Calculations on In$_2$GaSb$_3$ (Imm2, No. 44) (+3.6% uniaxial strain along [100]) with DFT-PBEsol (remark: doubtful: the gap is so narrow that the bands may be crossed or inverted) yield a computed energy gap of 0.07 eV. With DFT-PBEsol, we obtain for YAlO$_3$ (Imma, No. 74) (-1.5% uniaxial strain along [100]) a computed energy gap of 4.36 eV. With r²SCAN0, we obtain for beta-CuBr (P63mc) a computed energy gap of 3.12 eV. As measured, CuBr (F-43m) has a band gap of 2.94 eV (298 K). Calculations on clinoenstatite (MgSiO$_3$) (+2.4% uniaxial strain along [100]) with DFT-PBEsol yield a computed energy gap of 4.56 eV. Experiment gives unstrained MgSiO3 (enstatite, Pbca) a band gap of 8.8 eV (300 K, normal-incidence specular reflectance). Calculations on InGa$_2$P$_3$ (P3m1, No. 156) (+0.5% biaxial strain in the (0001) plane) with GW (G₀W₀@LDA) yield a computed energy gap of 1.63 eV. Calculations on demicheleite-(Cl) (BiSCl) with PBE0@PBE yield a computed energy gap of 3.09 eV. In the lab, BiSCl (Pnma) shows a band gap of 1.89 eV (SbSI type). Calculations on InAlO3 (R32) with DFT-PBE yield a computed energy gap of 2.34 eV. Calculations on HfMo$_3$N$_4$ (P$\bar{3}$m1, No. 164) (-3% biaxial strain in the (0001) plane) with DFT-PBEsol yield a computed energy gap of 0.00 eV. Calculations on TiMnO$_4$ (Pmn2$_1$, No. 31) with DFT-r2SCAN (remark: not the ground state) yield a computed energy gap of 1.78 eV. Calculations on Fe$_3$Pt$_3$Pd$_2$Ni$_4$ (Pmm2, No. 25) (+2.25% shear strain between [010] and [100]) with DFT-PBE yield a computed energy gap of 0.00 eV. With HSE06@PBE, we obtain for KBiSn$_2$O$_6$ (P4/mmm, No. 123) a computed energy gap of 3.32 eV. Calculations on Sc3BiO6 (R3) with GW (G₀W₀@PBE) yield a computed energy gap of 4.11 eV. With DFT (LDA), we obtain for a two-dimensional structure of NiPS$_4$ a computed energy gap of 0.00 eV. With LAK, we obtain for La$_2$Au$_4$AgIn (R$\bar{3}$m, No. 166) a computed energy gap of 0.00 eV. Calculations on W$_3$MoS$_8$ (Pmm2, No. 25) (-1.5% biaxial strain in the (010) plane) with HSE06@PBE yield a computed energy gap of 1.35 eV. In experiments on Mo0.25W0.75S2 (alloy, P63/mmc), the optical gap is 1.9 eV (1 layer, reflectance contrast at room temperature). With DFT (LDA), we obtain for SnBi$_2$S$_6$ (R3, No. 146) a computed energy gap of 0.00 eV. With PBE+D3(BJ), we obtain for ZrSe$_2$ (P$\bar{3}$m1, No. 164) (remark: doubtful: the gap is so narrow that the bands may be crossed or inverted) a computed energy gap of 0.02 eV. Experimentally, it has a band gap of 1.1 eV (1T). Calculations on InAlPSb (Pmm2, No. 25) (-1% biaxial strain in the (001) plane) with GW (G₀W₀@PBE) yield a computed energy gap of 0.65 eV. With WC, we obtain for RhRu$_2$Al$_3$ (P$\bar{3}$m1, No. 164) a computed energy gap of 0.00 eV. With DFT-PBEsol, we obtain for YNi2P2 (I4/mmm) (on the lattice of YNi2Si2) a computed energy gap of 0.00 eV. With DFT-r2SCAN, we obtain for PaN (P6$_3$mc, No. 186) a computed energy gap of 0.00 eV. With DFT-PBE, we obtain for AgPd$_6$AuSn$_4$ (C2/m, No. 12) (-2% biaxial strain in the (001) plane) a computed energy gap of 0.00 eV. With HSE06@PBE, we obtain for B1 AgCl (+1.5% uniaxial strain along [110], other dimensions held) a computed energy gap of 2.31 eV. Experiment gives unstrained AgCl (Fm-3m) a band gap of 3.0 eV. With revTPSS, we obtain for rock-salt TiC (at 9 GPa) a computed energy gap of 0.00 eV. Calculations on SnGeSi$_4$N$_8$ (Pm, No. 6) (-0.5% biaxial strain in the (001) plane) with HSE06@PBE yield a computed energy gap of 4.06 eV. Calculations on Pd$_3$Nb$_2$Se$_8$ (Pbam, No. 55) with DFT-r2SCAN yield a computed energy gap of 0.71 eV. With DFT-HSE06, we obtain for GeBiGaSe4 (I-4m2) a computed energy gap of 0.00 eV. With HSE06@PBE, we obtain for W3MoS4Se4 (Cm) (+4.5% shear strain between [001] and [010]) a computed energy gap of 1.23 eV. Calculations on Ge$_5$SnN$_8$ (Pm, No. 6) with HSE06@PBE yield a computed energy gap of 2.85 eV. Calculations on In$_3$AlP$_3$As (Cm, No. 8) with DFT-PBEsol yield a computed energy gap of 0.88 eV. Calculations on a two-dimensional structure of GeS with DFT-HSE06 yield a computed energy gap of 1.83 eV. Calculations on Pb2ZrTiO6 (P4mm) (-3.6% biaxial strain in the (110) plane) with HSEsol yield a computed energy gap of 3.32 eV.